DFT results

In₃AlP₃Sb (space group R3m) | HSE06 hybrid DFT | theoretical Eg: 1.01 eV
V₂Cu₃Pd₃ (space group C222) | r2SCAN meta-GGA (remark: not the ground state; doubtful: the cell and its end members may not have kept one structure) | enthalpy of mixing ΔH_mix from the I4/mmm end members VPd₃ and VCu₃: -74.54 meV atom⁻¹
Ga₂Al₂N₃P (space group P3m1), +1.6% equibiaxial strain in (0001), other strain components zero | PET-OMat-S (machine-learned potential) (remark: without LO-TO splitting) | highest Γ-point phonon frequency: 694 cm⁻¹
CaPbS₂ (space group C2/m) | DFT (PBEsol) | static dielectric constant κ: 27.9
Y₃AgGa₂ (space group P4/mmm) | PET-OMat-S (machine-learned potential) | formation enthalpy: -0.52 eV atom⁻¹
NaAgAl₂S₄ (space group I-4), (001)-plane biaxial strain: -1% | HISS (remark: without LO-TO splitting) | highest Γ-point phonon frequency: 456 cm⁻¹
SrCaBi₂O₆ (space group R3), (10-10)-plane biaxial strain: -2.25% | PBEsol+D3(BJ) | strain energy Es: 6.694 meV atom⁻¹ | mean biaxial stress (tension positive): -3.276 GPa
Au3TaSe4 (space group P-43m) | MVS | harmonic average of the effective mass of holes over crystal directions: 0.527 m_0
LiTaOsGe (space group F-43m) | PET-OMat-S+D3(BJ) (machine-learned potential) | lowest zone-center optical phonon frequency (negative if imaginary): 179.1 cm⁻¹
B₅N₂As₃ (space group Imm2) | DFT (PBEsol) | formation enthalpy: -0.06 eV atom⁻¹
C₂I₄S₂ (space group P2₁/c) | rVV10 | theoretical density: 4.102 g cm⁻³ | avg. NN distance rNN: 2.034 Å | lattice constant a: 6.428 Å | lattice constant b: 6.558 Å | c-axis length: 11.47 Å | β angle of the conventional unit cell: 94.13 deg
HfSnSe3S (space group Cm) | PET-OMat-S+D3(BJ) (machine-learned potential) | bulk modulus B: 36 GPa
Li2AgSn (space group F-43m) | DFT (PBEsol) | DOS near EF (about ±0.2 eV): 0.261 states/eV per atom | average band velocity magnitude at EF: 10.23 10⁵ m/s | G_Hill: 27.03 GPa | Hill-averaged Young's modulus: 69.58 GPa | c11: 68.25 GPa | c12: 47.61 GPa
Ba₃P₂Se₈ (space group R-3m) | DFT (PBEsol) | lowest zone-center optical phonon frequency (negative if imaginary): -64.38 cm⁻¹
K₂ZrH₆ (space group P-62m) | PET-OMat-S+D3(BJ) (machine-learned potential) | bulk modulus B: 39 GPa
Cs₂TlVSe₄ (space group I-42m) | MACE-MPA-0 (machine-learned potential) (remark: without LO-TO splitting) | highest Γ-point phonon frequency: 350 cm⁻¹
SnGe7Si4 (space group P1), +1.6% biaxial strain in the (001) plane | GFN1-xTB (tight binding) (remark: doubtful: the gap is so narrow that the bands may be crossed or inverted) | theoretical Eg: 0.14 eV
AlVO₄ (space group Cmcm) | DFT-LDA | n_avg (long-wavelength limit, mean over directions): 2.044
ZnFeP₂O₇ (space group P1) | r2SCAN meta-GGA | maximum local spin moment: 3.477 μ_B
KRhSe₂ (space group P-3m1), fixed KRhS₂ cell | HSE06 hybrid DFT | avg. NN distance rNN: 2.605 Å | mean bond length between the Se site and its 3 nearest neighbours: 2.449 Å
CuAu-ordered GaAlN2 (space group P-4m2), +3.38% shear strain between [100] and [001] | r2SCAN meta-GGA | lowest zone-center optical phonon frequency (negative if imaginary): 261.2 cm⁻¹ | directionally averaged lattice thermal conductivity κL at 300 K: 143.1 W m⁻¹ K⁻¹ | κL perpendicular to c at 300 K: 155.4 W m⁻¹ K⁻¹ | Tr(κL)/3 at 300 K with zero isotopic mass variance: 153.0 W m⁻¹ K⁻¹
Mg2HgSSe2 (space group P3m1) | r2SCAN meta-GGA | lowest zone-center optical phonon frequency (negative if imaginary): 28.99 cm⁻¹
W₂MoC₂Si (space group Cm) | r2SCAN+D3(BJ) | DOS near EF (about ±0.2 eV): 0.230 states/eV per atom
ordered Mg₀.₂Cd₀.₈O (space group I4/m), (100)-plane biaxial strain: -1% | HSE06 hybrid DFT | c-axis length: 4.574 Å | theoretical density: 7.513 g cm⁻³ | avg. NN distance rNN: 2.216 Å | shortest O nearest-neighbour distance: 2.141 Å | longest O bond length in the first coordination shell: 2.504 Å | (100) out-of-plane strain: 1.079 %
IrF₃ (space group R-3c) | vdW-DF-C09 | mean atomic volume: 11.8 Å³ per atom; vs measured: volume 12.13 Å³/atom (diffraction)
In₃BN₃P (space group P3m1) | DFT (PBEsol) (remark: without LO-TO splitting) | highest Γ-point phonon frequency: 902 cm⁻¹
V₅Mo (space group P-3m1), (0001)-plane biaxial strain: +2.4% | r2SCAN meta-GGA (remark: doubtful) | strain energy Es: 4.518 meV atom⁻¹
Mg₂Cd₃STe₄ (space group R3m) | DSH | theoretical lowest direct band-gap energy E_dir: 2.190 eV
MgMnC₂O₆ (space group R-3), (10-10)-plane biaxial strain: -0.5% | SOGGA11 | maximum local spin moment: 4.599 μ_B
TaRu₂Si (space group P4/mmm) | PET-MAD-S 1.6 (machine-learned potential) (remark: without LO-TO splitting) | highest Γ-point phonon frequency: 360 cm⁻¹
Sc₂GaP (space group Cmcm), (001)-plane biaxial strain: -1% | MACE-MPA-0 (machine-learned potential) (remark: without LO-TO splitting) | highest Γ-point phonon frequency: 370 cm⁻¹
TiCo₃Zn₂ (space group P4/mmm) | PET-OMat-S (machine-learned potential) | bulk modulus B: 158 GPa